According to a Pourbaix diagram (r2SCAN, with tabulated energies of ions and oxides), Pt<sub>2</sub>BiO<sub>4</sub> (I4<sub>1</sub>/a, no. 88) has a fraction of non-O, non-H atoms dissolved or released as gas at pH 1 and 0.8 V of 33 %, a PBR based on oxygen-containing solid products (pH 1, 0.8 V) of 0.0 and an energy above the Pourbaix hull at pH = 1 and E = 0.8 V of 0.12 eV atom⁻¹.